Simulation summary

Crystal, Space group, Case, Functional, Remark, Largest local spin magnetic moment μ_spin [μ_B], experiment
Cs4IrO4, C2/m, -, HSEsol, "doubtful: the run may have ended in a false, metastable or unconverged electronic or spin state", 0.492, -
wolframite-type zinc molybdenum oxide, -, "rhenium on the zinc site (ReZn), 1 in 4", GGA-PBEsol, "doubtful: differences from other cells or methods may come from unequal k-meshes, smearings or other settings", 0.238, -
HfZrVS6, Cm, "2D form, 2 layers", HSE06+D3(BJ), -, 1.070, -
manganese(IV) oxide, Fd-3m, -, LDA, not the ground state, 2.979, "MnO2 (rutile, P42/mnm): ordered moment = 2.34 μB (for Mn, neutron scattering)"
NiCuC4N4, -, sheet, GGA-PBEsol, -, 0.633, -
Ga2GeO5, Pnnm, "niobium on the germanium site (NbGe), 1 in 4", CAM-B3LYP, "doubtful: differences from other cells or methods may come from unequal k-meshes, smearings or other settings", 0.509, -
Zn2Al2InMnS8, C2/m, -, HSE06, -, 4.009, -
La2FePdO6, R-3, "(11-20) facet, 8.5 Å film", r2SCAN+rVV10, not the ground state, 3.319, -